ordered RbNaAuSb0.5P0.5 (Pm) was studied in DFT (PBEsol) (remark: doubtful), where its mean distance from the Au site to its first shell of neighbours equals 2.391 Å.
Li2SiSO6 (R3) was studied in PET-OMat-S (machine-learned potential), where its bulk modulus equals 109 GPa.
CdMnMg2SeTe3 (Pm) was studied in EV93 (remark: not the ground state), where its hole mass (harmonic mean over directions) equals 0.521 m_e and its largest spin moment on one atom equals 4.333 μB.
ordered NbMnRuAl0.75Ga0.25 (P-43m) was studied in revTPSS, where its calculated band gap equals 0.00 eV.
Within PET-OMat-S (machine-learned potential), CuCo2NbTi (P4_2/mnm) is found to have an energy of formation of -0.14 eV/atom.
Within DFT (PBEsol), Ce2O2Cl5 (Cmmm) is found to have a density of 3.459 g/cm³, a mean distance to the nearest neighbour of 2.449 Å, a lattice constant a of 8.335 Å, a lattice constant b of 13.70 Å, a lattice constant c of 4.115 Å and a mean distance from the Ce site to its 2 nearest neighbours of 2.058 Å.
Experiment gives CrB2 (P6/mmm) an ordered moment of 0.5 μB (hexagonal C32 (AlB2-type), single crystal, for Cr, neutron scattering). AlB2-type chromium diboride was studied in LAK, where its density of states within about 0.2 eV of the Fermi level equals 0.301 states/eV per atom, its mean Fermi velocity equals 4.384 10⁵ m/s, its spin polarisation near the Fermi level equals 54.94 % and its largest spin moment on one atom equals 2.317 μB.
LaOsAl4 (Pmma) (+2.4% biaxial strain in the (010) plane, other dimensions held) was studied in HSE06 hybrid DFT, where its calculated band gap equals 0.00 eV.
Ba2YInAg2S2Se4 (C2/m) (+1.5% uniaxial strain along [100], other dimensions held) was studied in HSE06 hybrid DFT, where its mean distance to the nearest neighbour equals 2.722 Å, its shortest distance from S to its first shell of neighbours equals 2.550 Å and its longest distance from S to its first shell of neighbours equals 3.150 Å.
SnSi2O6 (C2) was studied in GW (G₀W₀@PBE), where its calculated smallest direct gap equals 6.344 eV.
Within r2SCAN meta-GGA, Ga3NAs2 (P3m1) (on the lattice of Ga3NP2) is found to have a calculated band gap of 0.00 eV.
ordered Mg0.5Hg0.5Te (Pmn2_1) was studied in rSCAN, where its mean electron mass equals 0.10 m_e.